Simulation summary

compound & space group & system & theory & remark & result & experiment \\
\hline
gallium sulfide GaS & R3̄m & - & HSE06@PBE & - & calculated electronic band gap 2.2 eV & GaS (3-layer polytype, R-3m): band gap 2.55 eV (film, room-temperature photoluminescence) \\
AgAl3 & - & (11-20) film, about 10 Å thick, with Zn for the outermost Ag & RPBE & - & DOS within ~0.2 eV of E_F 0.453 states/eV per atom & - \\
BeZn3O4 & Cm & Cu substituting for Zn (site 2 of 3), 8.33% Cu & GGA-PBE & - & a 11.60 angstrom; b lattice parameter 3.109 angstrom; length of lattice vector c 5.441 angstrom; average of the 4 shortest interatomic distances from the doping site 1.989 angstrom; volume change per atom -0.387 % & - \\
ordered Mg₀.₅Cd₀.₅Te & R3m & - & GGA-PBE & - & E_f -0.7 eV per atom & - \\
PdAuSn₈ intermetallic & C222 & (010) face, 5.8 Å slab & GGA-PBE & - & WF 4.2 eV & - \\
tantalum niobium oxide TaNbO₅ & P1 & Mo(Nb) defect, substitution level 1/4 & GGA-PBE & - & substitution energy E_sub 3.0 eV & - \\
strontium calcium aluminum oxide Sr₃CaAl₆O₁₃ & R3m & - & SevenNet-l3i5 (machine-learned potential) & - & bulk modulus B 85 GPa & - \\
ordered Mg₀.₅Zn₀.₅O & R3̄m & (112̄0) face, 4.6 Å slab & HSE & - & calculated electronic band gap 1.6 eV & Mg0.5Zn0.5O (alloy): band gap 4.5 eV (film, metastable solid solution) \\
ordered Ge₀.₂₅Si₀.₇₅O₂ & C2 & - & GGA-PBEsol & - & a 7.115 angstrom; b lattice parameter 7.110 angstrom; length of lattice vector c 7.011 angstrom & - \\
NaVO2 & C2/m & neutral Na vacancy, under +1.5% of biaxial strain in the (001) plane ({0001} on the underlying hexagonal axes), 36-atom cell, from the pure elements & GGA-PBEsol & not the ground state & ΔE_f 0.5 eV & - \\
ordered NaGaSi₁.₅Ge₀.₅O₆ & P1 & - & GGA-PBE & doubtful: it includes the strain energy of another functional's geometry & formation energy referenced to the C2/c phases of NaGaSi₂O₆ and NaGaGe₂O₆ 4.306 meV/atom & - \\
Ge₂N₂O & Cmc2₁ & Oᵢ⁰ defect, simulation box of 30 atoms & GGA-PBE & - & largest atomic shift in the host crystal 0.543 angstrom & - \\
Cd5S2SeTe2 & Cm & As substituting for Te (site 2 of 2), 1 in 6 & r²SCAN+rVV10 & doubtful: it includes the strain energy of another functional's geometry & substitution energy E_sub 1.3 eV & - \\
TiS2 & I-42d & (110) surface, 9.6 Å film & HSE & doubtful: the cells may differ in a second way, such as a distortion that only some of them made, so their differences needn't come from the stated change & electron affinity χ 4.9 eV & - \\
ullmannite NiSbS & - & (001) face, 8.8 Å slab & GGA-PBEsol & - & WF 4.6 eV & - \\
chromium iodide CrI₂ & Cmc2₁ & 2D sheet, 1-layer-thick film & PBE+D3(BJ) & - & net spin moment 1.3 Bohr magnetons per atom & - \\